Calculated properties

trigonal AlInO₆Si₂ [P312, No. 149] | rev-vdW-DF2 (remark: doubtful: the cell is unstable against strain in DFT) | elastic constant C11 245.3 GPa | elastic constant C12 88.42 GPa | elastic constant C13 4.57 GPa | elastic constant C33 15.80 GPa | elastic constant C44 -10.27 GPa
hexagonal CrP₂ [P6₃/mmc, No. 194] | PBEsol | formation energy -0.42 eV/atom
Mg2SnO4 [Cmc21] | PBEsol | electron effective mass 0.29 m_e
cubic MnNi₃S₄ [P-43m, No. 215] | r²SCAN | volume 16.6 Å³/atom
Mn3Ge [Pm-3m], spins parallel | OFR2 | density of states within about 0.2 eV of the Fermi level 1.058 states/eV per atom | mean Fermi velocity 2.044 10⁵ m/s | spin polarisation near the Fermi level 40.82 % | largest spin moment on one atom 1.863 μB [measured: Mn3Ge (D0_19, P63/mmc): ordered moment 2.4 μB (for Mn, 77 K, composition Mn3.4Ge)]
orthorhombic Ag₂Se₃Si [Cmc2₁, No. 36] | PBEsol | hole mass (harmonic mean over directions) 0.608 m_e | shear modulus (Hill average) 14.70 GPa | Young's modulus (Hill average) 40.42 GPa | Poisson's ratio (Hill average) 0.375 | longitudinal speed of sound in a polycrystal 3.637 km/s
tetragonal Al₅RuTi₄ [P4/mmm, No. 123] | PET-OMat-S (machine-learned potential) | elastic constant C44 104.9 GPa | Poisson's ratio (Hill average) 0.253 | longitudinal speed of sound in a polycrystal 6.816 km/s | transverse speed of sound in a polycrystal 3.919 km/s | elastic Debye temperature 515.8 K
monoclinic Ca₂N₅W₂ [C2/m, No. 12], under +4.5% shear between [010] and [001] | PET-OMAD-S (machine-learned potential) | energy relative to the unstrained cell 5.758 meV/atom | shear stress 2.804 GPa
tetragonal CCa₂IrZn [P4/mmm, No. 123] | HSE06 (remark: doubtful: it includes the strain energy of another functional's geometry) | formation energy -0.28 eV/atom
rhombohedral Ag₂O₆WZr [R3, No. 146] | LDA | calculated smallest direct gap 1.972 eV
V2Cr3 [I4/mmm] | MS-B86bl (remark: doubtful: it includes the strain energy of another functional's geometry) | formation energy -0.01 eV/atom
tetragonal AuSb₂U [P4/nmm, No. 129] | PBEsol (remark: not the ground state) | density of states within about 0.2 eV of the Fermi level 1.858 states/eV per atom | spin polarisation near the Fermi level 79.40 % | largest spin moment on one atom 2.125 μB
monoclinic AlLaO₃ [P2₁/m, No. 11] | r²SCAN | bulk modulus 127 GPa [measured: AlLaO3 (R-3c): bulk modulus 195.8 GPa (average of Carpenter et al.'s measured elastic constants)]
tetragonal AgGdOTe [P4/nmm, No. 129] | r²SCAN | bulk modulus 75 GPa
tetragonal CeCu₂Pb₂ [I4/mmm, No. 139] | PBEsol (remark: doubtful) | density of states within about 0.2 eV of the Fermi level 2.867 states/eV per atom
SrPdSb2O6 [R3], on the lattice of SrPdBi2O6 | rSCAN | electron effective mass 1.14 m_e
tetragonal As₂BSc₄ [I4/mmm, No. 139] | r²SCAN | formation energy -0.96 eV/atom
rhombohedral N₃SiSr₃ [R-3, No. 148] | SCAN | hole mass (harmonic mean over directions) 0.644 m_e
AgCuPS4 [I-4] | MACE-MPA-0 (machine-learned potential) | formation energy -0.20 eV/atom
AgPtB [P-3m1], -1% uniaxial strain along [11-20] | PBEsol (remark: doubtful) | energy relative to the unstrained cell -0.037 meV/atom
PbZn3Te4 [R3m] | HSE06 | volume 32.8 Å³/atom
orthorhombic Ba₂S₃Zn [Pnma, No. 62], biaxial ε∥ = +0.8%, (001) plane | r²SCAN | hole mass (harmonic mean over directions) 0.801 m_e | energy relative to the unstrained cell 0.847 meV/atom | mean in-plane stress, positive in tension 0.633 GPa
AgSnSb [F-43m] | PBEsol | lowest optical phonon at the zone centre (negative if imaginary) 77.53 cm⁻¹
tetragonal Ge₄Pt₃Sr₂Zn [P-4m2, No. 115] | SevenNet-l3i5 (machine-learned potential) (remark: without LO-TO splitting) | highest zone-center phonon 186 cm-1